Computed values

1. ZrPbO4 (I41md): r²SCAN lowest zone-center optical phonon frequency (negative if imaginary) 52.87 cm-1
2. SbNS2Cl6 (No. 71): mTASK computed min. direct gap 2.684 eV
3. Co2VNbTi8 (No. 139): PET-OMat-S (machine-learned potential) (remark: doubtful: it relaxed to a cell whose proportions differ from the given one's by over 8%) Voigt–Reuss–Hill shear modulus 20.24 GPa, polycrystalline Young's modulus (Hill) 57.55 GPa, max. Γ phonon freq. (computed cell) 277.1 cm-1, E_mix (ref. Ti4NbCo and Ti4VCo, both P4/mmm) 14.38 meV atom⁻¹, Hill-averaged Poisson ratio 0.422, isotropic aggregate VP 5.116 km/s
4. Mg2NF (No. 166): PET-OMAD-S (machine-learned potential) cell volume per atom 11 Å³ per atom [expt.: Mg2NF (I41/amd): volume = 11.00 Å³/atom (diffraction)]